DFT results

[OFR2] CrFeCo2 [P4/mmm], neutral vacancy on the chromium sublattice (V_Cr), supercell of 32 atoms (remark: doubtful): density of states within about 0.4 eV of the Fermi energy = 0.888 states/eV per atom, near-EF spin polarization = -75.35 %, total spin magnetic moment of the cell = 19.95 μ_B, largest on-site spin moment = 3.011 μ_B
[PBEsol] TiCo4Cu [F-43m]: cell volume per atom = 11.5 Å^3/atom
[PBEsol] HfTi3C2As2(11-20) slab [P3m1], 6.4 Å thick film: density of states within about 0.2 eV of the Fermi energy = 0.572 states/eV per atom
[SCAN] Co2RhAg2Al5 [Amm2]: density of states within about 0.4 eV of the Fermi energy = 0.320 states/eV per atom
[HSE06] ferroelectric LiTaO3, aluminum-on-lithium substitution (Al_Li), 1 in every 8 substituted (remark: doubtful: the moment doesn't fit the electron count, so bands are partly filled on this k-mesh): calculated max. energy gap near EF = 4.956 eV, calculated energy gap between occupied and unoccupied states = 0.000 eV, total spin magnetic moment of the cell = 0.750 μ_B, largest on-site spin moment = 0.193 μ_B; vs experiment: undoped LiTaO3 (R3c): band gap = 4.5 eV (UV absorption edge)
[PBEsol] ZrSnSe4 [I-4], Sb substituting for Sn, 1 in 5 (remark: doubtful: the moment doesn't fit the electron count, so bands are partly filled on this k-mesh): total spin magnetic moment of the cell = 0.704 μ_B, largest on-site spin moment = 0.063 μ_B
[r²SCAN] Ir4Rh4Ni, (110) surface slab, thickness ≈ 11 Å, indices referred to the ordered cell, Pt substituted for the outermost Ir: calculated bandgap energy = 0.00 eV
[r²SCAN] InTaO4(100) slab [Cmmm], 10.1 Å thick film: ionization potential (IP) = 6.68 eV